DFT results

Task: estimate the DFT-PBEsol result for bcc Li.
Answer: lattice constant a 3.433 Å, density 0.570 g/cm³, mean distance to the nearest neighbour 2.973 Å, shortest distance from Li to its first shell of neighbours 2.973 Å and longest distance from Li to its first shell of neighbours 2.973 Å
When it is measured, a = 3.5 Å (bcc, 298 K) and the density is 0.534 g/cm³ (at STP).

Task: estimate the DFT (r2SCAN) result for LaSi2Ge2 (P-3m1).
Answer: density of states within about 0.2 eV of the Fermi level 0.524 states/eV per atom, shear modulus (Hill average) 29.56 GPa, Young's modulus (Hill average) 78.03 GPa, elastic constant C11 96.95 GPa, elastic constant C12 72.15 GPa and elastic constant C13 48.46 GPa

Task: estimate the DFT-PBEsol result for scandium gallium aluminum nitride (ScGaAlN3) (I4mm).
Answer: energy of formation -1.14 eV per atom

Q: What does DFT-PBEsol give for CSi3 (P-4m2)?
A: The computed band gap is 0.00 eV.

Q: What does DFT-PBEsol give for TiNbMoRh (F-43m)?
A: The resistivity at 300 K is 17.4 μΩ cm.

Task: estimate the DFT-PBE result for fluorite-type TiH2 (under 1.5 GPa).
Answer: density of states within about 0.2 eV of the Fermi level 0.579 states/eV per atom and mean Fermi velocity 1.907 10⁵ m/s

Q: What does EAM (force field) give for CuAl (P2/m) (remark: doubtful: it relaxed to a cell whose proportions differ from the given one's by over 8%)?
A: The volume is 14.5 Å³ per atom.
When CuAl (C2/m) is measured, the volume is 14.03 Å³/atom (diffraction).

Task: estimate the HSE06@PBE result for gallium aluminum nitride (GaAlN2) (R3m).
Answer: computed band gap 4.01 eV

Task: estimate the DFT (LDA) result for Al2AsN (P-4m2).
Answer: density of states within about 0.4 eV of the Fermi level 0.197 states/eV per atom and energy of mixing from AlAs and AlN in the F-43m structure 363.4 meV/atom

Q: What does optB88-vdW give for rocksalt SrS (Fm-3m)?
A: The hole mass (harmonic mean over directions) is 0.513 m_e.

Q: What does r2SCAN+rVV10 give for indium aluminum nitride (InAl2N3) (P3m1)?
A: The computed band gap is 1.58 eV.

Task: estimate the DFT-PBE result for indium aluminum phosphide (InAlP2) (P3m1).
Answer: hole mass (harmonic mean over directions) 0.281 m_e

Q: What does PET-OMAD-S (machine-learned potential) give for tantalum hafnium carbide (TaHfC2) (P4/mmm) (in the TaNbC2 lattice)?
A: The bulk modulus is 332 GPa.

Task: estimate the DFT-PBEsol result for gallium aluminum phosphide (GaAlP2) (P-4m2) ((001) plane strained biaxially by -1%).
Answer: lattice constant a 3.818 Å, lattice constant c 5.499 Å, density 3.286 g/cm³, mean distance to the nearest neighbour 2.352 Å, shortest distance from Ga to its first shell of neighbours 2.351 Å and longest distance from Ga to its first shell of neighbours 2.351 Å

Q: What does DFT (r2SCAN) give for rutile GeO2?
A: The volume is 9.3 Å³ per atom.
When it is measured, the volume is 9.23 Å³/atom (diffraction).

Task: estimate the GLLB-SC result for Cs2AgSbCl6 double perovskite (Fm-3m) ((111) plane strained biaxially by +2.4%).
Answer: mean electron mass 0.36 electron masses

Q: What does HSE06@PBE give for LiBeP (P4/nmm)?
A: The computed band gap is 1.85 eV.

Q: What does DFT-PBEsol give for Mg3BPb (Pm-3m)?
A: The energy of formation is 0.17 eV per atom.

Task: estimate the PET-OMAD-S (machine-learned potential) result for Cd2SeS (P-4m2).
Answer: bulk modulus 55 GPa

Q: What does DFT-PBE give for zincblende CdTe (F-43m) ((001) plane strained biaxially by +3%)?
A: The energy relative to the unstrained cell is 7.284 meV/atom and the mean in-plane stress, positive in tension is 1.047 GPa.

Q: What does DFT-PBEsol give for zincblende ZnS (F-43m)?
A: The volume is 19.2 Å³ per atom.
When ZnS (F-43m) is measured, the volume is 19.09 Å³/atom (diffraction).

Task: estimate the DFT (LDA) result for hcp Zn (P63/mmc) (+3% biaxial strain in the (11-20) plane).
Answer: density of states within about 0.2 eV of the Fermi level 0.220 states/eV per atom, mean Fermi velocity 13.45 10⁵ m/s, energy relative to the unstrained cell 15.05 meV/atom and mean in-plane stress, positive in tension 5.482 GPa

Task: estimate the PET-OMAD-S (machine-learned potential) result for B1 LiF.
Answer: bulk modulus 86 GPa
Experimentally, it has a bulk modulus of 67 GPa (298 K).

Task: estimate the PET-OMAD-S (machine-learned potential) result for delafossite CuInO2 (R-3m).
Answer: volume 13.7 Å³ per atom
In the lab, it shows a volume of 13.60 Å³/atom (diffraction).

Q: What does DFT-PBEsol give for cadmoselite (CdSe)?
A: The volume is 28.3 Å³ per atom.
When it is measured, the volume is 28.05 Å³/atom (diffraction).

Q: What does DFT-PBEsol give for CaPd2Si2 (I4/mmm)?
A: The bulk modulus is 118 GPa.

Task: estimate the DFT-PBE result for tetragonal YC2 (+1.5% [001]/[100] shear strain).
Answer: density of states within about 0.2 eV of the Fermi level 0.255 states/eV per atom and mean Fermi velocity 9.319 10⁵ m/s

Q: What does GLLB-SC give for marcasite FeS2 (under 5 GPa)?
A: The computed band gap is 1.80 eV.

Task: estimate the DFT-PBEsol result for CaZnSbF (P4/nmm).
Answer: computed smallest direct gap 0.305 eV

Task: estimate the DFT (r2SCAN) result for Hf2CO (R3m).
Answer: volume 15.3 Å³ per atom

Task: estimate the DFT-PBEsol result for TiNbC2 (I41/amd).
Answer: elastic constant C33 648.2 GPa, elastic constant C44 191.8 GPa, Poisson's ratio (Hill average) 0.202, longitudinal speed of sound in a polycrystal 9.516 km/s, transverse speed of sound in a polycrystal 5.816 km/s and elastic Debye temperature 873.7 K

Q: What does HSE06@PBE give for zincblende BeS (under uniaxial strain of +1% in the [110] direction)?
A: The computed band gap is 3.98 eV.
Experimentally, unstrained BeS (F-43m) has a band gap of 5.5 eV.